First-principles data

- SrVF5 (P21/c): r2SCAN+U modulus of rigidity (G) 31 GPa, Young's modulus of elasticity 79 GPa
- GaS (P2/m), (001) surface: r2SCAN+rVV10 ionization potential (IP) 6.1 eV [lab value: GaS (P63/mmc): ionisation energy 6.5 eV (ultraviolet photoemission in ultrahigh vacuum)]
- cubic Lu4GeAs3 (Pm-3m, no. 221): r²SCAN formation energy per atom -1.4 eV atom⁻¹
- hexagonal Ca3InO2 (P63/mmc, no. 194): r²SCAN formation energy per atom -2.2 eV atom⁻¹
- cubic K6Mg3As4S12 (211) surface (I-43d, no. 220): r²SCAN (remark: may be polar) surface energy per unit area 0.5 J m⁻²
- monoclinic Bi4Sc2In6Ga4O21 (Cm, no. 8): r²SCAN formation energy per atom -1.9 eV atom⁻¹
- tetragonal Ca2V2O7 (P41212, no. 92): r²SCAN magnetic moment per atom 0.0 μ_B/atom
- orthorhombic NaAuS (Ccc2, no. 37): GGA-PBEsol B_0 30 GPa
- orthorhombic BaLu2PdO5 (Pnma, no. 62): r²SCAN theoretical VBM–CBM gap 2.0 eV
- Fe3Pt (Immm), (012) surface: r²SCAN surface energy per unit area 2.2 J m⁻²
- cubic Ni2Al (Fm-3m, no. 225): GGA-PBEsol atomic volume 13 Å³ per atom
- hexagonal CaGa2N2 (P63/mmc, no. 194), carriers: electrons: HSE06 with spin-orbit coupling where it matters, over all directions electron band mass 0.22 m0
- tetragonal Ag2GaBO4 (I-4, no. 82): HSE06 theoretical VBM–CBM gap 2.1 eV
- Ba2CaZn2As2F4 (I4/mmm), wavelength: 193: HSE06 193 nm refractive index calculated with the HSE06 hybrid functional 1.06, HSE06 birefringence at 193 nm 0.139
- monoclinic Sb2S5 (P21/c, no. 14): r2SCAN+rVV10 B_0 17 GPa
- rhombohedral Au4Sb3 (R-3m, no. 166): r2SCAN, from the Fermi surface average plasma frequency (r2SCAN) 8.04 eV
- orthorhombic NaBa2Ir (Cmcm, no. 63): optB86b-vdW atomic volume 35 Å³ per atom
- tetragonal Pb2TiSnO6 (P4mm, no. 99): r²SCAN B_0 125 GPa
- tetragonal Sr4TiTa3O12 (P4/mmm, no. 123), pH: 7: a Pourbaix diagram (r2SCAN, with tabulated energies of ions and oxides) energy above the Pourbaix hull at pH = 7 and E = 1.23 V 0.47 eV atom⁻¹, proportion of atoms other than O and H forming aqueous or gaseous species at 1.23 V and pH 7 41 %, Pilling–Bedworth ratio for the O-containing solids formed at pH 7 and 1.23 V 0.7
- monoclinic Be2B2O5 (Cm, no. 8): r²SCAN atomic volume 7 Å³ per atom
- Li4Pd3Pt (P-6m2): r²SCAN magnetic moment per atom 0.0 μ_B/atom
- wolframite-type NiMoO4 (P2/c): r2SCAN+U D_calc 5.69 g cm⁻³, energy relative to competing phases -65 meV/atom
- rhombohedral ThSn6Ru4Te6 (R-3, no. 148): a fit to the RPA's screening (on r2SCAN's bands) screening wave vector 1.30 Å⁻¹
- tetragonal Be2SiTe4 (I-4, no. 82), temperature: 300: r2SCAN+rVV10 c-axis κ_lat at 300 K from first-principles Boltzmann transport (r²SCAN) 10.08 W/m·K